DFT results

compound & space group & system & theory & calculated band gap [eV] & experiment \\
\hline
AgCl (silver monochloride) & R3m & (11-20) slab, d_slab = 4.2 Å & DFT-HSE06 & 3.44 & bulk AgCl (Fm-3m): band gap = 3.0 eV \\
HfTa2MoC4 & C2/m & (010) surface, 6.3 Å film & DFT-PBEsol & 0.00 & - \\
HKSe3 & P-1 & (100) slab, d_slab = 12.6 Å & DFT-HSE06 & 1.83 & - \\
BaAl2Te4 & P4/nbm & (101) surface, 5.2 Å film & HISS & 3.09 & - \\
CdMg3O5Zn & P1 & - & DFT-r2SCAN & 2.33 & - \\
Co3Ta & P63/mmc & (0001) slab, d_slab = 10.3 Å & PBEsol+DMFT & 0.00 & - \\
BiCdCl6K & P312 & - & DFT-PBEsol & 3.94 & - \\
HfO6PbSr2 & P21/c & - & HISS & 4.76 & - \\
C3W2Zr2 & R-3m & (11-20) slab, d_slab = 6.3 Å & DFT-r2SCAN & 0.00 & - \\
Al2GeO5 & Cmcm & - & DFT-HSE06 & 6.11 & - \\
CaH4Rb2 & I4/mmm & - & DFT-HSE06 & 4.45 & - \\
Ga2NbV2 & P4/mbm & - & optB86b-vdW & 0.00 & - \\
BrClH6K4Pd2 & Imm2 & - & HSE03 & 3.34 & - \\
Al2AsP & R-3m & (11-20) slab, d_slab = 9.0 Å & DFT-HSE06 & 0.00 & - \\
Ag3Al2Cu & - & (110) slab, thickness: approx. 9 Å, indexing: ordered cell & vdW-DF2 & 0.00 & - \\
Ag3Al2Ga & Pmmn & - & optB86b-vdW & 0.00 & - \\
IrV8 & I4/mmm & (100) slab, d_slab = 17.8 Å & DFT-PBEsol & 0.00 & - \\
ScHfAg & Pnma & (001) surface, 12.0 Å film & WC & 0.00 & - \\
InAlS2 & Ima2 & (010) surface, 4.5 Å film & HISS & 2.87 & - \\
Ag2RhZr & I4/mmm & (100) slab, d_slab = 7.6 Å & DFT-HSE06 & 0.00 & - \\
CsPdRbSe2 & Imm2 & (100) slab, d_slab = 7.6 Å & DFT-r2SCAN & 0.57 & - \\
InPdTi & P-62m & - & DFT-r2SCAN & 0.00 & - \\
Zr2CoSi2 & C2/m & (010) surface, 7.7 Å film & DFT-HSE06 & 0.00 & - \\
Bi2CeLi3 & P-3m1 & - & HSEsol & 0.20 & - \\
SnGe3 & C2 & (100) surface, 10.4 Å film, hydrogen-capped & DFT-r2SCAN & 0.84 & - \\
AgInTe3Zr & P21/m & (010) slab, d_slab = 6.1 Å & HISS & 0.00 & - \\
MnCrIr6 & P-6m2 & - & DFT-HSE06 & 0.00 & - \\
S2SnSr & Pmn21 & - & DFT-HSE06 & 0.92 & - \\
BCo2Ni & I-4 & (110) slab, d_slab = 11.8 Å & DFT-PBEsol & 0.00 & - \\
As6CsNa15Rb2 & P31m & - & M11 & 4.50 & - \\
In4SSe3 & P1 & - & DD-RSH-CAM & 1.76 & - \\
CsK2Br3 & Immm & (010) surface, 10.3 Å film & r²SCAN+D4 & 5.03 & - \\